Simulation summary

Task: estimate the PET-OMAD-S+D3(BJ) (machine-learned potential) result for GaInSeTe (space group No. 160).
Answer: volume 27.5 Å³/atom

Q: What does SevenNet-l3i5+D3(BJ) (machine-learned potential) give for BiLi3 (space group No. 71)?
A: The volume is 18.0 Å³/atom.

Task: estimate the DFT-PBE result for NbTiSiGe (space group No. 8).
Answer: volume 16.0 Å³/atom

Task: estimate the DFT-PBEsol result for GaIn4Sb3As2 (space group No. 8).
Answer: volume 30.7 Å³/atom

Q: What does MACE-MPA-0 (machine-learned potential) give for FeCo (space group No. 67)?
A: The volume is 11.6 Å³/atom.
Measurements on FeCo (Pm-3m) find a volume of 11.66 Å³/atom (diffraction).

Task: estimate the DFT-PBE result for PtSn3Te8 (space group No. 164).
Answer: volume 30.2 Å³/atom

Task: estimate the PET-OMAD-S+D3(BJ) (machine-learned potential) result for Sn3S4Se2 (space group No. 8).
Answer: volume 21.9 Å³/atom

Task: estimate the DFT-r2SCAN result for Hg2Cd2S3Se (space group No. 25).
Answer: volume 26.7 Å³/atom